DFT results

tetragonal InSiGeNbO₈ in I4̄m2 was studied in mBJ, where its electron effective mass equals 2.44 m_e.

a (100)-oriented MnP-type tungsten phosphide surface in Pnma (8.5 Å film) was studied in PBE, where its work function equals 4.94 eV.

a (100)-oriented orthorhombic Ni₂InSb surface in Pmn2₁ (7.6 Å film) was studied in AM05, where its work function equals 4.26 eV.

A neutral vacancy on the S sublattice (V_S) in hexagonal CsLiSO₄ (caesium lithium sulphate) in P6₃ (28-atom cell) was studied in LDA, where its net spin moment of the cell equals 6 μB and its largest spin moment on one atom equals 1.450 μB.

Within vdW-DF, a 2D form of rhombohedral InGaS₂ in R3m (4 layers) (remark: doubtful) is found to have an electron affinity of 5.31 eV.

Within HSE06@PBE, a (100)-oriented monoclinic Te₈Se surface in C2 (7.4 Å film) is found to have an electron affinity of 3.86 eV.

Within PBEsol, a (112̄0)-oriented rhombohedral ZrTaC₂ surface in R3̄m (8.0 Å film) is found to have a work function of 3.66 eV.

NaNbSe2 in P63/mmc was studied in PBEsol, where its lattice constant a equals 3.517 Å, its lattice constant c equals 14.88 Å, its density equals 5.705 g/cm³, its mean distance to the nearest neighbour equals 2.683 Å and its shortest distance between two atoms equals 2.606 Å. When it is measured, a = 3.476, c = 15.366 Å (diffraction).

A 2D form of monoclinic Ge₂SSe in P2₁/m (2 layers) was studied in HSE06@PBE, where its calculated band gap equals 1.58 eV. Experimentally, bulk Ge2SSe (alloy, Pnma) has a band gap of 1.28 eV (optical absorption).

A neutral H interstitial in LaAu2 in Imma (24-atom cell, La-rich) was studied in SCAN (remark: doubtful: it includes the strain energy of another functional's geometry), where its formation energy equals 0.20 eV.

Within PBE, a (010)-oriented orthorhombic TaNbAsP surface in Imm2 (8.5 Å film) (remark: doubtful: it includes the strain energy of another functional's geometry) is found to have a surface energy of 2.52 J/m2.

The (001) surface of VNbSe4 in P21/c (8.6 Å film) was studied in PBEsol, where its density of states within about 0.2 eV of the Fermi level equals 0.462 states/eV per atom, its spin polarisation near the Fermi level equals -0.92 % and its largest spin moment on one atom equals 0.170 μB.

a (112̄0)-oriented WC-type vanadium mononitride surface (8.1 Å film) was studied in LDA, where its surface energy equals 4.02 J/m2.

Within PBE+D3, a (010)-oriented orthorhombic Ga₂AlAs₃ surface in Imm2 (18.3 Å film) is found to have an ionization potential of 5.05 eV.

trigonal NiCo₂SiGe in P3m1 was studied in PET-OMat-S (machine-learned potential), where its volume equals 12.4 Å³/atom.

Within PBE, tetragonal Al₂SbAs in P4̄m2 is found to have an energy of mixing from AlSb and AlAs in the F-43m structure of 32.68 meV/atom.